Calculated properties

Formula; Symmetry; Method; Longitudinal sound velocity [km/s]; vT [km/s]; T_Debye [K]; lab value
hcp thulium; P6_3/mmc; r²SCAN; 3.13; 1.90; 200; longitudinal speed of sound 3.02 km/s, transverse speed of sound 1.809 km/s (293 K), Debye temperature 200 K (low-temperature limit)
pyrite-type nickel diselenide; -; vdW-DF-cx; 4.91; 2.58; 336; Debye temperature 297 K (calorimetric, low-temperature limit)
yttrium tritelluride (YTe3); Cmcm; MS2; 3.15; 1.82; 179; Debye temperature 184 K (in the charge-density-wave state, from the low-temperature heat capacity, on a single crystal)
half-Heusler LuPtBi; -; r²SCAN; 3.54; 1.88; 216; Debye temperature 190 K (cubic half-Heusler, calorimetric, specific heat)
monteponite (cadmium oxide); -; AM05; 4.98; 2.40; 342; Debye temperature 255 K (NaCl type, 298 K, diffraction, X-ray Debye-Waller factors)
titanium silicon carbide MAX phase; -; r²SCAN+rVV10; 9.36; 5.76; 828; longitudinal speed of sound 9.19 km/s (at room temperature, by resonant ultrasound spectroscopy, on a polycrystal), transverse speed of sound 5.61 km/s (polycrystal), Debye temperature 804 K (polycrystal, from elastic constants)
iridium (Ir); -; revPBE+D3; 5.63; 3.32; 453; longitudinal speed of sound 5.444 km/s (298 K, quasi-isotropic), transverse speed of sound 3.29 km/s (polycrystal), Debye temperature 420 K (cubic)
C16 Zr2Ni; I4/mcm; BEEF-vdW; 4.48; 1.64; 205; longitudinal speed of sound 4.3 km/s (tetragonal CuAl2-type, 300 K, ultrasonic sound velocity), transverse speed of sound 1.801 km/s (tetragonal CuAl2-type, 300 K, ultrasonic sound velocity), Debye temperature 216 K (CuAl2 type)
cobalt triantimonide skutterudite; -; OFR2; 4.87; 2.91; 337; longitudinal speed of sound 4590 m/s (skutterudite), transverse speed of sound 2.83 km/s (skutterudite, 298 K, 99% dense), Debye temperature 307 K (skutterudite)
TiRh3; Pm-3m; r²SCAN+D4; 6.49; 3.66; 501; Debye temperature 526 K (calorimetric)
magnesium aluminate spinel; -; r²SCAN+D4; 9.81; 5.46; 846; longitudinal speed of sound 9.93 km/s (spinel, isotropic polycrystalline average), transverse speed of sound 5540 m/s, or 5.54 km/s (spinel, polycrystal), Debye temperature 860 K
YAB (YAB); R32; GGA-PBE; 9.03; 4.79; 750; Debye temperature 820 K (calorimetric, approximate value, from 1.5-25 K data, specific heat)